Computed values

Formula & Space group & Case & Theory & Remark & Result & experimental value \\
\hline
monoclinic ordered Zr0.5Ti0.5Se2 & P2/m, #10 & - & r2SCAN+D3(BJ) & - & density of states within about 0.4 eV of the Fermi level 0.181 states/eV per atom & - \\
NiAs-type SnCu & P63/mmc & (10-10) surface, 3.5 Å film & WC & - & work function 4.2 eV & - \\
monoclinic ordered Ge0.3Si0.7 & Cm, #8 & As dopant on a Si site (site 5 of 7), 1 in 21 & PBEsol & - & lattice constant a 6.773 Å; lattice constant b 3.908 Å; lattice constant c 16.00 Å; mean distance from the doped site to its 4 nearest neighbours 2.460 Å; change in volume per atom 0.314 % & - \\
hexagonal InS (indium monosulfide) & P63/mmc, #194 & ultrathin sheet, 2 layers & PBE0@PBE & - & theoretical smallest direct gap 2.812 eV & bulk InS (β, orthorhombic): smallest direct gap 2.58 eV \\
SnSi3 & R3m & P substituting for Si (next to 3 Si and 1 Sn), 1 in 21 & MACE-MPA-0 (machine-learned potential) & - & substitution energy 0.1 eV & - \\
beta-silicon carbide(110) & - & 7.7 Å film, hydrogen-capped & PBEsol & - & ionization energy 5.1 eV & - \\
orthorhombic MnIrB4 & Pmm2, #25 & - & PET-OMat-S (machine-learned potential) & - & shear modulus (Hill average) 147.9 GPa; Young's modulus (Hill average) 376.7 GPa; Poisson's ratio (Hill average) 0.273; longitudinal speed of sound in a polycrystal 7.116 km/s; transverse speed of sound in a polycrystal 3.975 km/s; elastic Debye temperature 643.5 K & - \\
orthorhombic ordered Mg0.25Cd0.75S0.25Se0.25Te0.5 & Pmm2, #25 & - & LAK & doubtful: it includes the strain energy of another functional's geometry & energy of mixing from Cd4SSeTe2 and Mg4SSeTe2 in the Pmm2 structure -5.794 meV/atom & - \\
trigonal La3TiAl2O9 & P-3m1, #164 & - & PBE & - & largest spin moment on one atom 0.632 μB; energy of mixing from LaAlO3 and LaTiO3 in the Pm-3m structure 30.00 meV/atom & - \\
ferroelectric sodium nitrite(010) & - & 8.2 Å film & HSE06@PBE & - & theoretical smallest direct gap 3.766 eV & bulk NaNO2 (Imm2): optical gap 3.22 eV (77 K, optical absorption onset) \\
hexagonal FeSe (iron(II) selenide) & P63/mmc, #194 & - & LDA & - & magnetic moment 0.9 μB per atom & - \\
orthorhombic RhCo(100) & Pmmn, #59 & 5.2 Å film & optB88-vdW & - & work function 4.6 eV & - \\